Task: estimate the r2SCAN result for Mg₃HgSe₄ (P4̄3m).
Answer: magnetic moment 0.00 μB/atom

Q: What does r2SCAN give for a (001) slab of SrCaSi (Pnma)?
A: The surface energy is 0.70 J/m2.

Q: What does r2SCAN give for the (10-11) surface of ScTaN2 (P63/mmc)?
A: The surface energy is 2.56 J/m2.

Q: What does r2SCANh give for Tl₆PbI₈ (Fm3̄m)?
A: The volume is 46.4 Å³/atom.

Task: estimate the r2SCAN result for La2Ni3Ge (R-3m).
Answer: volume 17.4 Å³/atom

Q: What does r2SCAN give for a (202̄1) slab of FeGa (P6/mmm)?
A: The work function is 4.28 eV.

Task: estimate the r2SCAN+rVV10 result for TiGeO4 (P-421m).
Answer: magnetic moment 0.00 μB/atom

Task: estimate the r2SCAN+rVV10 result for Hg8Cd7TaTe8S8 (P1).
Answer: density 6.69 g/cm³, energy above competing phases 194 meV/atom, cohesive energy 2.45 eV/atom and states at Fermi level 0.10 per eV per atom

Task: estimate the r2SCAN result for Mn13Fe3 (Amm2).
Answer: shear modulus 55 GPa and Young's modulus 137 GPa

Task: estimate the HSE06 result for HgCd₂Te₂S (Cmc2₁).
Answer: complexity factor of the holes in HSE06 0.9, hole mass in HSE06, in the lightest direction 0.51 mₑ, hole mass in HSE06, in the heaviest direction 1.12 mₑ, least vertical distance from the holes' band to the next, near its edge, in HSE06 0.04 eV, assured complexity factor of the holes in HSE06 0.9 and assured density-of-states mass of the holes in HSE06 0.67 mₑ

Q: What does an optimally tuned hybrid (PBE-based, with a spin-orbit correction) give for stannite Cu₂ZnSiTe₄ (I4̄2m)?
A: The calculated excess of the least direct gap over the band gap, by the optimally tuned hybrid is 0.11 eV.

Task: estimate the HSE06 with spin-orbit coupling where it matters, averaged at 300 K, over all directions result for beta-magnesium silicide.
Answer: mean hole mass in HSE06 0.41 mₑ
Experimentally, it has a hole mass of 0.87 m_e.

Q: What does r2SCAN+rVV10 give for mercury(II) metavanadate (Pbcn)?
A: The density is 6.55 g/cm³, the energy above competing phases is 24 meV/atom and the cohesive energy is 5.16 eV/atom.

Task: estimate the r2SCAN result for a (110) slab of Dy₃Sb₅O₁₂ (I4̄3m) (remark: may be polar).
Answer: surface energy 1.05 J/m2

Q: What does r2SCAN+rVV10 give for L11 PdPt (R3̄m) (remark: the magnetic order is undecided)?
A: The largest atomic moment is 0.36 μB, the magnetisation is 0.26 T, the size of the spin polarisation at Fermi level is 26 % and the lead of parallel spins over the best other order is 2 meV per magnetic atom.

Q: What does HSE06 give for SrZrSe3 (Pnma)?
A: The calculated least direct gap is 0.75 eV.

Task: estimate the r2SCAN result for MnP-type NiSi (Pnma).
Answer: density 6.06 g/cm³, energy above competing phases -29 meV/atom, cohesive energy 5.12 eV/atom and states at Fermi level 0.25 per eV per atom
In the lab, it shows a density of 5.86 g/cm³ (B31 (MnP type)).

Q: What does r2SCAN give for Fe5Ni4 (I4/mmm)?
A: The shear modulus is 66 GPa and the Young's modulus is 177 GPa.

Q: What does DD-RSH-CAM with spin-orbit coupling give for Mg₅Se₄S (Immm)?
A: The calculated excess of the least direct gap over the band gap by DD-RSH-CAM is 0.02 eV.

Q: What does r2SCAN+rVV10 give for NaC3ON3 (Pbca)?
A: The density is 1.71 g/cm³, the energy above competing phases is 620 meV/atom and the cohesive energy is 5.16 eV/atom.

Q: What does RPA, on RPBE's structures give for a (112) slab of YPt₂Al₂ (I4/mmm)?
A: The adsorption energy of CO in the RPA is -0.56 eV.

Task: estimate the r2SCAN result for hydrogen in an interstitial position in HoNiAl₄ (Cmcm) (remark: 4f moments left out).
Answer: binding energy of one added H atom -0.24 eV, volume that one added H atom takes up 2.2 Å³ and change of the cell's net moment with one H atom added 0.00 μB

Task: estimate the r2SCAN+U result for Cu2CoO3 (Pmmn).
Answer: volume 10.1 Å³/atom
Measurements on it find a volume of 9.98 Å³/atom (diffraction).

Task: estimate the r2SCAN result for CaGeN (P4/nmm).
Answer: magnetic moment 0.00 μB/atom

Q: What does r2SCAN give for L21 Zr₂TiAl?
A: The shear modulus is 41 GPa and the Young's modulus is 109 GPa.

Task: estimate the HSE06 result for Ga₄TiO₈ (C2/m).
Answer: calculated least direct gap 4.27 eV and calculated band gap with spin-orbit coupling 4.26 eV

Task: estimate the r2SCAN result for Dy11S16 (P21212).
Answer: density 6.65 g/cm³, energy above competing phases 44 meV/atom and states at Fermi level 0.21 per eV per atom

Q: What does RPA, on RPBE's structures give for the (0001) surface of RhCu2 (P-3m1)?
A: The adsorption energy of OH in the RPA is -0.34 eV.

Q: What does r2SCAN+rVV10 give for Cr₃TiTe₈ (R3̄m)?
A: The exfoliation energy is 22.88 meV/Å².

Task: estimate the r2SCAN result for a (331) slab of MgCu2-type BaPd₂.
Answer: surface energy 0.91 J/m2

Q: What does r2SCAN+D4 give for TaNbW₂S₈ (Pmm2)?
A: The shear modulus is 33 GPa and the Young's modulus is 83 GPa.

Task: estimate the r2SCAN result for a neutral missing silicon atom in reidite (zirconium silicate) (I4₁/a).
Answer: change of the net moment by a vacancy 0.00 μB